[LAK] (001) Li4NF surface (space group I41/a, no. 88), slab thickness = 9.8 Å (remark: doubtful: it includes the strain energy of another functional's geometry): E_surf = 0.83 J m-2
[PBEsol] Ca3Au (space group Pnma, no. 62): a = 7.768 Å, unit-cell edge length b = 9.738 Å, unit-cell parameter c = 6.669 Å, theoretical density = 4.177 g/cm^3, average nearest-neighbour interatomic distance = 2.984 Å, smallest interatomic separation = 2.941 Å; vs expt.: a = 7.795, b = 10, c = 6.78 Å (diffraction, on the paper's own axes)
[vdW-DF-C09] α-tin(II) oxide (space group P4/nmm, no. 129), 2D sheet, 4-layer stack: IP = 4.13 eV; vs expt.: SnO (P4/nmm): ionisation energy = 4.65 eV (film, p-type, measured in air, photoelectron spectroscopy in air)
[PBE] (111) NiCu2 surface (space group Fm-3m, no. 225), slab thickness = 9.5 Å: E_surf = 1.04 J m-2
[PBE0@PBE] MgZnSSe (space group P3m1), (11-20) surface, 6.0 Å film: calculated min. direct gap = 4.394 eV
[PBEsol] Sr2PdPt3 (space group R-3m): electronic DOS in a window of about ±0.4 eV centered on the Fermi energy = 0.548 states/eV per atom, mixing enthalpy with respect to Fd-3m SrPt2 and Fd-3m SrPd2 = -4.367 meV atom⁻¹
[r2SCAN] CuBiOTe (space group P4/nmm), (100) surface, 8.0 Å film: E_surf = 0.33 J m-2
[PBE] delafossite CuYO2 (space group R-3m), (11-20) surface, 3.5 Å film: calculated min. direct gap = 2.486 eV
[rev-vdW-DF2] boron nitride (space group P-6m2, no. 187), neutral N-site vacancy (VN) (site 1 of 2), 36-atom host supercell: total spin magnetic moment of the cell = 0.968 μB, max. atomic spin moment m_s = 0.090 μB
[r2SCAN] Pb3SiC2, neutral Pb-on-Si antisite defect (PbSi) in a sheet, 24-atom host supercell: electronic DOS in a window of about ±0.4 eV centered on the Fermi energy = 0.273 states/eV per atom
[r2SCAN] (11-20) Zn3GeO4 surface (space group R3m, no. 160), slab thickness = 8.5 Å: electron affinity χ = 4.47 eV
[WC] beta-Si3N4 (space group P63/m), Sb substituting for Si, 1 in 12 (remark: doubtful): total spin magnetic moment of the cell = 0.333 μB, max. atomic spin moment m_s = 0.063 μB